SiGe (space group Cm); GGA-PBEsol; V/N 21.5 Å³ per atom
orthorhombic Ca1 Mg1 O2 (space group Pmn2_1, No. 31); GGA-PBEsol; V/N 13.5 Å³ per atom
Nd2V2O7 (space group Fd-3m), +1.5% biaxial strain in the (001) plane; PET-OMat-S (machine-learned potential); V/N 12.8 Å³ per atom
fcc Ca (space group Fm-3m, No. 225), at 4 GPa; GGA-PBEsol; V/N 34.2 Å³ per atom; vs lab value: Ca (Fm-3m) at ambient pressure: volume = 43.34 Å³/atom (diffraction)
Hf3TiN4 (space group C2/m), +0.75% biaxial strain in the (010) plane; GGA-PBE; V/N 11.4 Å³ per atom
orthorhombic Ba4 Ca1 O15 Zr5 (space group Cmmm, No. 65), -1% uniaxial strain along [001]; PET-OMat-S (machine-learned potential); V/N 14.9 Å³ per atom
orthorhombic Mo1 S9 W2 (space group Cmmm, No. 65), at 1 GPa; GGA-PBE; V/N 27.8 Å³ per atom
monoclinic Co1 Fe1 (space group Cm, No. 8); MEAM (force field); V/N 11.5 Å³ per atom; vs lab value: Co1 Fe1 (Pm-3m): volume = 11.66 Å³/atom (diffraction)
BiVC2 (space group P63mc), +2.4% biaxial strain in the (0001) plane; PBE+D3(BJ); V/N 16.8 Å³ per atom
hexagonal Ge1 Pb1 (space group P6_3mc, No. 186); rSCAN; V/N 31.7 Å³ per atom
orthorhombic Al1 Ga1 N1 P1 (space group Pmm2, No. 25); GGA-PBEsol; V/N 15.1 Å³ per atom
cubic Ge1 Pt1 Zr1 (space group F-43m, No. 216); GGA-PBEsol; V/N 19.2 Å³ per atom; vs lab value: Ge1 Pt1 Zr1 (Pnma): volume = 16.91 Å³/atom (295 K, diffraction)
ZrSi5N8 (space group Pm); PET-OMAD-S (machine-learned potential); V/N 11.5 Å³ per atom
trigonal B1 In1 N2 (space group P3m1, No. 156); GGA-PBE; V/N 10.7 Å³ per atom
hexagonal C2 Mo1 Ta1 (space group P-6m2, No. 187), at 3 GPa; GGA-PBEsol; V/N 10.4 Å³ per atom
orthorhombic Ge1 Hf2 Si2 Zr1 (space group Cmmm, No. 65), at 15 GPa; GGA-PBE; V/N 16.4 Å³ per atom
Mo; revPBE; V/N 15.9 Å³ per atom; vs lab value: volume = 15.58 Å³/atom (diffraction)
rhombohedral Al4 Ga3 P7 (space group R3m, No. 160), R3m order with 29% unlike pairs; GFN1-xTB (tight binding); V/N 21.8 Å³ per atom
monoclinic Ag1 Cu2 Sn1 (space group Pm, No. 6), +1.6% uniaxial strain along [010]; PET-MAD-S 1.6 (machine-learned potential); V/N 15.8 Å³ per atom
monoclinic Ga3 Tl5 (space group C2/m, No. 12); PET-OMAD-S (machine-learned potential) (remark: doubtful: it relaxed to a cell whose proportions differ from the given one's by over 8%); V/N 25.1 Å³ per atom
SnSi3 (space group Fmm2), +1% uniaxial strain along [001]; GGA-PBEsol; V/N 24.6 Å³ per atom
Cl1 Na1, at 2 GPa; PET-OMat-S (machine-learned potential); V/N 21.5 Å³ per atom; vs lab value: Cl1 Na1 (Fm-3m) at ambient pressure: volume = 21.99 Å³/atom (293 K, diffraction)
Ca2LaTaN4 (space group I-4m2); MACE-MPA-0 (machine-learned potential); V/N 14.5 Å³ per atom
orthorhombic Al11 Ni1 Ta4 (space group C222, No. 21); DFT-LDA; V/N 15.0 Å³ per atom